crystal	symmetry	system	theory	remark	result	lab value
Ca$_3$BeTiN$_4$	P-1	-	r2SCAN meta-GGA	-	formation enthalpy -1.31 eV per atom	-
rubidium hexafluorobismuthate (RbBiF$_6$)	Fm-3m	-	r2SCAN meta-GGA	-	atomic volume 27.5 Å³ per atom	RbBiF6 (R-3): volume 16.93 Å³/atom (diffraction)
γ-sodium ferrite	-	-	r2SCAN meta-GGA	-	theoretical density 3.35 g/cm³; decomposition energy (negative if stable) 10 meV atom⁻¹; E$_{coh}$ 4.64 eV per atom	NaFeO2 (phase not stated): density 4.05 g/cm³
KNa$_2$BiF$_6$	Pmn2$_1$	-	r2SCAN+rVV10	-	net magnetization 0.00 Bohr magnetons per atom	-
Li$_2$(BF$_4$)F	P4$_2$22	-	DFT (PBE)	-	calculated minimum direct energy gap 7.25 eV	-
TiBeB	Pnma	-	DFT (PBE)	-	net magnetization 0.00 Bohr magnetons per atom	-
LaPtSi	Imm2	-	r2SCAN meta-GGA	-	formation enthalpy -1.17 eV per atom	-
Rb$_2$VBr$_6$	I4/mmm	-	r2SCAN+U+rVV10	the magnetic order is undecided	net magnetization 0.11 Bohr magnetons per atom	-
Cd2V2O7	C2/m	-	r2SCAN meta-GGA	-	theoretical density 4.71 g/cm³; decomposition energy (negative if stable) -41 meV atom⁻¹; E$_{coh}$ 5.02 eV per atom	-
Li$_3$Nd$_2$LuSe$_4$S$_2$	P-3m1	-	r2SCAN meta-GGA	-	theoretical density 5.18 g/cm³	-
CePt$_4$Al$_4$	P4/nmm	-	the Hubbard-I limit (on PBEsol, with multiplets scaled to measurement)	-	valence state of the f-block ion (Hubbard-I limit) 3; valence-band-to-f charge-transfer energy in the Hubbard-I approximation 3.9 eV	-
CrS	C2/c	double counting: following, kelvin: 600	PBEsol+DMFT at 600 K, paramagnetic	-	charge gap of the paramagnetic DMFT solution 0.0 eV; largest PM-state long-lived site magnetic moment along one axis calculated with DMFT 3.9 μB; largest equal-time local moment ⟨m_z²⟩^(1/2) from dynamical mean-field theory (DMFT) 3.99 μB	-
InMoF$_6$	Imma	-	DFT (PBEsol)	-	largest atom-resolved magnetic moment 1.60 μB; μ_0M_s 0.00 T; energy of the lowest non-ferromagnetic order relative to the ferromagnetic state -35 meV per magnetic atom	-
Cr$_2$PaWO$_8$	P2	-	r2SCAN meta-GGA	-	formation enthalpy -2.71 eV per atom	-
NaInSe$_2$	R-3m	-	r2SCAN meta-GGA	-	reaction energy for loss of selenium as a solid 1.14 eV per atom; first-step mass loss due to Se release 13.4 %	-
full-Heusler Ru$_2$CrSi	-	-	DFT-LDA	-	largest atom-resolved magnetic moment 1.93 μB; μ_0M_s 0.00 T; energy of the lowest non-ferromagnetic order relative to the ferromagnetic state -83 meV per magnetic atom	-